DFT results

compound, space group, method, V/N [A^3/atom], lab value
YMg₂CuAu₄, R-3m, r2SCAN, 18.6, -
Li₂CuHfO₄, I-4m2, r2SCAN, 9.7, -
ordered TlBr₀.₂Cl₀.₈, R-3m, r2SCAN+rVV10, 32.9, -
Sc₄PdZn₃, P4/mmm, r2SCAN, 18.3, -
TiIr₄Ga₃, Pmma, r2SCAN, 14.1, -
La₂Pt₄In₅, Fmmm, r2SCAN, 22.8, -
Ba2TaWO6, Fm-3m, r2SCAN+U, 13.9, -
BaNiAs, Pnma, r2SCAN+rVV10, 24.9, -
LaSeS, P21/c, r2SCAN, 24.6, -
aurivilliusite (Hg₂OI), -, r2SCAN+rVV10, 25.2, volume = 25.21 Å³/atom (diffraction)
VW₂Si₆, C222, r2SCAN, 13.1, -
K₂Cu₂GeS₄, P2/c, r2SCAN, 21.5, -